Calculated properties

In4Al2P3As3 (Cm)
functional: LDA
calculated band-gap energy: 0.8 eV

intermetallic LaRh<sub>3</sub> (No. 166), pressure: 3 GPa
functional: PET-OMat-S (machine-learned potential)
V/N: 18 Å³ per atom
experiment: LaRh3 (R-3m) at ambient pressure: volume 18.06 Å³/atom (diffraction)

Li2TaPO6 (P4/m), at 8 GPa
functional: MACE-MPA-0+D3(BJ) (machine-learned potential)
softest optical mode frequency at q = 0 (negative if unstable): -478.4 cm-1

SnGe<sub>3</sub>S<sub>4</sub> (No. 65)
functional: GGA-PBEsol
heat of formation: -0.3 eV/atom

GeSc2Se2Te2 (I-4m2)
functional: GGA-PBE
harmonic average of the effective mass of holes over crystal directions: 0.262 mₑ

NaScNb2O6 (P4/mmm)
functional: GGA-PBEsol
DOS within ~0.2 eV of E<sub>F</sub>: 0.519 states/eV per atom

SnSiGeO<sub>6</sub> (No. 1), +0.8% (010) biaxial strain
functional: GGA-PBEsol
electron effective mass m*: 0.47 mₑ

LiCuO (Cmme)
functional: GGA-PBE
electron effective mass m*: 0.55 mₑ

Na<sub>3</sub>AgS<sub>2</sub> (sodium silver sulfide) (No. 72), +1% equibiaxial strain in (001), other strain components zero
functional: HSE06@PBE
calculated band-gap energy: 3.2 eV

Ca<sub>5</sub>As<sub>3</sub>H (No. 193), -1% (0001) biaxial strain
functional: GLLB-SC
harmonic average of the effective mass of holes over crystal directions: 0.254 mₑ

K2SbNbO6 (Pm), +4.5% shear strain between [100] and [010]
functional: PBE0@PBE
calculated direct band gap: 3.961 eV

Ga4TeSe3 (P3m1), +1.2% uniaxial strain along [11-20]
functional: PBE+D3(BJ)
V/N: 26 Å³ per atom